## awaruite (FeNi3), +1% (001) biaxial strain
PBE results
magnetization M: 1.22 μB/atom
experiment: unstrained FeNi3 (Pm-3m): saturation moment per atom = 1.183 μB (magnetic induction)

## ordered ScVGe0.5Si0.5 [P4mm], under uniaxial strain of +2% in the [100] direction
WC results
magnetization M: 0.11 μB/atom